{"compound": "GaAl3O6", "space_group": "R3", "method": "PET-OMAD-S (machine-learned potential)", "V/N [Å^3/atom]": 8.8}
{"compound": "CoNiAl5", "space_group": "Cm", "method": "DFT (PBE)", "V/N [Å^3/atom]": 13.9}
{"compound": "Ba2Cu3O4Cl2", "space_group": "I4/mmm", "experimental value": "volume = 19.10 Å³/atom (diffraction)", "method": "DFT (PBEsol)", "V/N [Å^3/atom]": 19.1}
{"compound": "Hf4Ti3N7", "space_group": "R-3m", "system": "uniaxial [0001] strain of +1.5%", "method": "DFT (PBEsol)", "V/N [Å^3/atom]": 10.6}
{"compound": "B2NAs", "space_group": "P-4m2", "method": "GFN1-xTB (tight binding)", "V/N [Å^3/atom]": 9.6}
{"compound": "In3Ga3AlSb7", "space_group": "R3m", "system": "uniaxial [0001] strain of -1%", "method": "CHGNet 0.3.0 (machine-learned potential)", "V/N [Å^3/atom]": 32.6}
{"compound": "Al3As2Sb", "space_group": "P3m1", "method": "r2SCAN meta-GGA", "V/N [Å^3/atom]": 25.0}
{"compound": "Sc6AlB2Sb", "space_group": "P4/mmm", "method": "DFT (PBEsol)", "V/N [Å^3/atom]": 19.3}